DFT results

compound & symmetry & system & method & remark & result & observed \\
\hline
fcc copper & - & biaxial ε∥ = +1.5%, (110) plane & GFN1-xTB (tight binding) & - & volume 14.2 Å^3/atom & unstrained Cu (Fm-3m): volume 11.81 Å³/atom (diffraction) \\
Ti4W & No. 12 & in the WMo4 lattice & r2SCAN & without LO-TO splitting & ω_max(Γ) 255 cm^-1 & - \\